DFT results

Ca2IrCuN in P4/mmm, #123 by HSE => density of states N(E) averaged over approximately EF ± 0.4 eV 0.316 states/eV per atom
Cu2ZnSnSe4 in C2 by PBEsol+D3(BJ) => cell volume per atom 22.6 Å3/atom; vs measured: Cu2ZnSnSe4 (I-42m): volume 22.93 Å³/atom (diffraction)